First-principles data

- AlB2-type Ga2Dy: r²SCAN, at 300 K with vibrations volume at 300 K with vibrations by r2SCAN 20.84 Å³ per atom [lab value: volume 20.70 Å³/atom (diffraction)]